Computed values

We ran revTPSS on CsVO₃ in Pbcm, No. 57 and found that its a-axis lattice constant is 5.556 Å, its b-axis length is 12.513 Å and its cell length c is 5.817 Å. When CsVO3 (Pbcm) is measured, a = 5.393, b = 12.249, c = 5.786 Å (diffraction, on the paper's own axes).
When hexagonal WC in P-6m2, No. 187 is calculated with rVV10, the bulk modulus B_0 is 369 GPa. Measurements on it find a bulk modulus of 384 GPa (WC-type (Bh), given as compressive modulus).
We ran BEEF-vdW on L10 TiRh and found that its magnetic moment is 0.00 μ_B/atom.
When o-Fe₇C₃ in Pnma, No. 62 is calculated with BLYP, the a-axis lattice constant is 4.618 Å, the b-axis length is 6.953 Å and the cell length c is 11.871 Å. Measurements on Fe7C3 (Pnma) find a = 4.537, b = 6.892, c = 11.913 Å (diffraction, on the paper's own axes).
When zinc-blende HgSe is calculated with optB86b-vdW, the orientation-averaged shear modulus G is 11.8 GPa, the isotropic Young's modulus is 32.6 GPa, the ν_iso is 0.385, the elastic stiffness c11 is 55.0 GPa, the elastic stiffness c12 is 43.3 GPa and the elastic stiffness c13 is 43.3 GPa. Experiment gives it a shear modulus of 14.8 GPa (isotropic average of measured elastic constants), a Poisson's ratio of 0.361 (isotropic average of measured elastic constants), a C11 of 62.2 GPa (ultrasonic wave velocities) and a C12 of 44 GPa (cubic).
We ran r2SCAN+D4 on rock-salt NaBr and found that its orientation-averaged shear modulus G is 14.0 GPa, its isotropic Young's modulus is 35.1 GPa, its ν_iso is 0.248, its elastic stiffness c11 is 50.0 GPa, its elastic stiffness c12 is 9.8 GPa and its elastic stiffness c13 is 9.8 GPa. When it is measured, the shear modulus is 11.71 GPa (rock salt, 300 K, Hill average of single-crystal elastic constants, ultrasonic pulse), the Young's modulus is 30 GPa (polycrystal, 298 K), the Poisson's ratio is 0.27 (single crystal, 300 K, isotropic average of handbook single-crystal elastic constants), the C11 is 41.1 GPa and the C12 is 10.13 GPa (single crystal, 298 K).
We ran DFT (PBE) on orthorhombic YF₃ and found that its calculated E_g^dir is 7.64 eV.
When YB₆ in Pm-3m, No. 221 is calculated with LAK, the a-axis lattice constant is 4.101 Å. When it is measured, a = 4.102 Å (CaB6 type, polycrystal, prepared by borothermal method).
When zinc-blende BAs is calculated with r2SCAN+D3, the orientation-averaged shear modulus G is 140 GPa, the isotropic Young's modulus is 317 GPa, the ν_iso is 0.134, the elastic stiffness c11 is 295 GPa, the elastic stiffness c12 is 69.2 GPa and the elastic stiffness c13 is 69.2 GPa. Measurements on BAs (F-43m) find a shear modulus of 128 GPa (zincblende, single crystal, averaged), a Young's modulus of 388 GPa (cubic, single crystal), a Poisson's ratio of 0.22 (cubic), a C11 of 285 GPa (cubic, single crystal, 298 K) and a C12 of 76 GPa (single crystal, 295 K, picosecond interferometry).
When monoclinic WO2 in P21/c is calculated with SCAN, the a-axis lattice constant is 5.542 Å, the b-axis length is 4.900 Å, the cell length c is 5.653 Å and the β angle is 120.71 °. Measurements on WO2 (P21/c) find a = 4.86, c = 2.77 Å (distorted rutile, rutile-type subcell of distorted structure, on the paper's own axes).
We ran DFT (PBEsol) on Li₂SO₄·H₂O in P2₁, No. 4 and found that its ε_∞ is 2.29.
We ran HSEsol on BN in F-43m, No. 216 and found that its orientation-averaged shear modulus G is 418 GPa, its isotropic Young's modulus is 937 GPa, its ν_iso is 0.122, its elastic stiffness c11 is 851 GPa, its elastic stiffness c12 is 194 GPa and its elastic stiffness c13 is 194 GPa. Experimentally, it has a shear modulus of 410 GPa (zincblende, ceramic, resonance ultrasound spectroscopy with micromechanics correction), a Young's modulus of 900 GPa (cubic, polycrystal, sintered), a Poisson's ratio of 0.121 (cubic, 298 K, isotropic aggregate average from single-crystal elastic constants), a C11 of 820 GPa and a C12 of 190 GPa.
We ran B3LYP on MnNb₂O₆ in Pbcn, No. 60 and found that its ΔH_f is -2.82 eV per atom.
We ran BEEF-vdW on marshite (CuI) and found that its a-axis lattice constant is 6.166 Å. Experimentally, CuI (F-43m) has a = 6.054 Å (zincblende).
When hcp Ho in P6₃/mmc, No. 194 is calculated with DFT (PBE), the orientation-averaged shear modulus G is 28.2 GPa, the isotropic Young's modulus is 69.4 GPa, the ν_iso is 0.229, the elastic stiffness c11 is 79.6 GPa, the elastic stiffness c12 is 23.7 GPa and the elastic stiffness c13 is 23.0 GPa. As measured, it has a shear modulus of 26.3 GPa (hexagonal), a Young's modulus of 64.8 GPa (hexagonal), a Poisson's ratio of 0.255 (hcp), a C11 of 76.2 GPa (hcp, single crystal, 300 K), a C12 of 25.6 GPa (hexagonal, single crystal, 298 K) and a C13 of 20.6 GPa (hcp, single crystal, 300 K).
When beta-pyrochlore CsOs₂O₆ is calculated with revTPSS, the magnetic moment is 0.00 μ_B/atom.